Compound	Symmetry	System	Functional	Remark	Result	measured
K2Li4LaAcAs4	C2/m	+1% biaxial strain in the (001) plane	HISS+SOC	-	calculated direct gap E$_g$,dir 1.636 eV	-
VF$_5$	Cc	at 1 GPa	DD-r2SCANH	-	calculated bandgap 8.2 eV	-
YPdP	F$\bar{4}$3m	-	TM	-	formation energy per atom -1.0 eV/atom	-
Zn$_2$HgTe$_3$	I2$_1$2$_1$2$_1$	-	HSE06 hybrid DFT	-	calculated direct gap E$_g$,dir 0.620 eV	-
MgCd$_2$Zn$_3$Se$_6$	Pmm2	-	vdW-DF3-opt1	doubtful: it includes the strain energy of another functional's geometry	formation energy per atom -0.7 eV/atom	-
In$_3$Ga$_2$Bi$_5$	R3m	-	PET-OMAD-S (machine-learned potential)	without LO-TO splitting	highest-frequency Γ mode without LO–TO splitting 166 cm-1	-
Pd$_2$Ag$_2$Zn	I4/mmm	-	r2SCAN meta-GGA	-	formation energy per atom -0.3 eV/atom	-
Hf$_2$SiGeO$_8$	I$\bar{4}$m2	-	HISS	-	lowest ω$_{opt}$(Γ) (< 0 if imaginary) 141.1 cm-1	-
CuAu-ordered GaAlN2	P-4m2	+3.38% shear strain between [100] and [001]	HSE06 hybrid DFT	-	calculated bandgap 4.1 eV	-
Zn$_2$HgSTe$_2$	Imm2	-	r2SCAN meta-GGA	-	m$_e$* 0.08 m0	-
Ga$_4$AlN$_4$As	I$\bar{4}$m2	-	rev-vdW-DF2	-	calculated bandgap 0.0 eV	-
TaNbMoP3	R3	-	r2SCAN meta-GGA	-	density of electronic states g(E) within roughly 0.2 eV on either side of the Fermi level 0.404 states/eV per atom	-
half-Heusler LiZnAs	F$\bar{4}$3m	-	PET-MAD-S 1.6 (machine-learned potential)	-	average lattice thermal conductivity at 300 K 6.416 W/(m·K); lattice thermal conductivity (κ$_{xx}$ + κ$_{yy}$ + κ$_{zz}$)/3 at 300 K with one isotope per element 6.611 W/(m·K)	-
CaGa$_2$O$_4$	Fd$\bar{3}$m	-	DFT (PBEsol)	-	orientationally averaged effective hole mass (harmonic average) 3.450 m0; modulus of rigidity (Hill average) 41.14 GPa; Young's modulus (Voigt–Reuss–Hill average) 113.5 GPa; elastic stiffness constant C$_{11}$ 179.0 GPa; elastic stiffness constant C$_{12}$ 147.0 GPa	-
SrGa2Ge2	P-3m1	-	PET-OMat-S (machine-learned potential)	doubtful: the cell is unstable against strain in DFT	elastic stiffness constant C$_{44}$ 16.07 GPa; Poisson's ratio ν$_H$ in the Hill approximation 0.301; polycrystalline P-wave velocity 3.700 km/s; polycrystalline transverse sound velocity 1.975 km/s; Θ$_D$ (elastic) 227.1 K	-
vacancy-ordered double perovskite Rb$_2$TiCl$_6$	-	-	DFT (PBEsol)	-	calculated direct gap E$_g$,dir 2.145 eV	-
cubic perovskite SrFeO$_3$	Pm$\bar{3}$m	uniaxial strain ε = +4.5% along [001]	LDA+U	-	density of electronic states g(E) within roughly 0.2 eV on either side of the Fermi level 0.268 states/eV per atom; near-E$_F$ spin polarization 15.08 %; largest on-site spin moment 3.819 Bohr magnetons; E$_{strained}$ − E$_{unstrained}$ 13.85 meV/atom; uniaxial stress (+ tensile, − compressive) 8.965 GPa	unstrained SrFeO3 (perovskite, Pm-3m): ordered moment 2.7 μB (for Fe, 77 K, helical spin structure)
Cd$_3$Zn$_3$S$_4$Se$_2$	P3m1	-	MACE-MPA-0 (machine-learned potential)	-	elastic stiffness constant C$_{44}$ 16.48 GPa; Poisson's ratio ν$_H$ in the Hill approximation 0.336; polycrystalline P-wave velocity 4.176 km/s; polycrystalline transverse sound velocity 2.075 km/s; Θ$_D$ (elastic) 239.0 K	-
Li$_2$CdI$_4$	I$\bar{4}$2m	-	PET-OMat-S (machine-learned potential)	without LO-TO splitting	highest-frequency Γ mode without LO–TO splitting 267 cm-1	-
ZrZnCu$_4$	F$\bar{4}$3m	in the unit cell of ZrAuCu$_4$	OFR2	-	density of electronic states g(E) within roughly 0.2 eV on either side of the Fermi level 0.266 states/eV per atom	-
Pd$_3$NiSi$_2$	P$\bar{4}$m2	-	HSE06 hybrid DFT	-	formation energy per atom -0.6 eV/atom	-
CaMn2P2	P-3m1	+1.5% uniaxial strain along [0001], other dimensions held	TPSS	-	density of electronic states g(E) within roughly 0.2 eV on either side of the Fermi level 0.616 states/eV per atom; near-E$_F$ spin polarization 17.55 %; largest on-site spin moment 2.161 Bohr magnetons	unstrained CaMn2P2 (P-3m1): ordered moment 4.2 μB (single crystal, for Mn, 6 K, single-crystal neutron diffraction)
LaYCu$_2$S$_4$	P$\bar{3}$m1	under biaxial strain of +0.75% in the (11$\bar{2}$0) plane	PET-OMat-S+D3(BJ) (machine-learned potential)	-	E$_{strained}$ − E$_{unstrained}$ 1.002 meV/atom; mean biaxial stress (tension positive) 0.814 GPa	-
Mg$_2$Pd$_3$Sn	P$\bar{3}$m1	-	PET-OMAD-S (machine-learned potential)	-	lowest ω$_{opt}$(Γ) (< 0 if imaginary) 81.04 cm-1	-